Computed values

- trirutile nickel tantalate (100), 3 O termination above NiTa2: r²SCAN+U m_loc of the uppermost Ni sites 1.69 μ_B
- Sr2CuTeO6 (strontium copper tellurate) [I4/m, no. 87]: r²SCAN mean atomic volume 12.6 Å³/atom; vs expt.: volume 12.49 Å³/atom (diffraction)
- strontium calcium phosphide (SrCa4P8) [C2/m, no. 12], carbon-on-phosphorus substitution, site 4i at 0.45 0 0.34: r²SCAN with HSE06 band edges ε(3+/2+) − Ev 0.10 eV, Ec − ε(3+/2+) 1.77 eV, ε(2+/+) − Ev 0.15 eV, Ec − ε(2+/+) 1.72 eV, ε(+/0) − Ev 0.60 eV, donor ionization energy (+/0) 1.27 eV
- chalcopyrite silver aluminum diselenide [I-42d, no. 122], neutral silver-site vacancy, Ag-rich: r²SCAN unrelaxed E_form 1.19 eV
- Y3CuGeSe7 [P6_3, no. 173], germanium-site vacancy, in the growth that favours it most: r²SCAN with HSE06 band edges (remark: further charges may be stable) ΔEf(q = +2) with the Fermi energy at the VBM 1.61 eV, ΔEf(q = +1) with the Fermi energy at the VBM 2.34 eV, ΔEf(q = 0) with the Fermi energy at the VBM 3.27 eV, ΔEf(q = -2) with the Fermi energy at the VBM 5.13 eV, ΔEf(q = -3) with the Fermi energy at the VBM 6.60 eV, ΔEf(q = -4) with the Fermi energy at the VBM 7.94 eV
- niobium vanadium oxide (NbVO4) [I4_1md, no. 109], (100)-oriented surface, O termination above NbVO2, from the bulk band edges: HSE06 CBM depth below vacuum 4.63 eV
- silver mercury indium telluride (AgHg2InTe4) [I-42m, no. 121], (001)-oriented surface, half a plane of Hg termination above 2 Te: r²SCAN+rVV10 azimuthally averaged tensile surface stress 0.4 N/m
- TaVB3 [Cmcm], (131) surface, ending in B over B and VB: r²SCAN displacement of surface boron atoms away from the middle of the slab -0.15 Å
- shandite (Ni3Pb2S2), (0001)-oriented surface, Pb termination above S: r²SCAN work function φ 3.84 eV
- KHC2O4 [P21/c], (10-2) surface, ending in O over C, from the bulk band edges: HSE06 CBM depth below vacuum 2.82 eV
- alpha-niobium(IV) oxide [I4_1/a, no. 88]: r²SCAN mean atomic volume 11.8 Å³/atom; vs expt.: volume 11.72 Å³/atom (diffraction)
- Cs2HfF6 (caesium hexafluorohafnate) [P-3m1, no. 164], scandium-on-hafnium substitution: r²SCAN with HSE06 band edges (remark: further charges may be stable) acceptor ionization energy (0/-) 3.51 eV, Ec − ε(0/-) 6.07 eV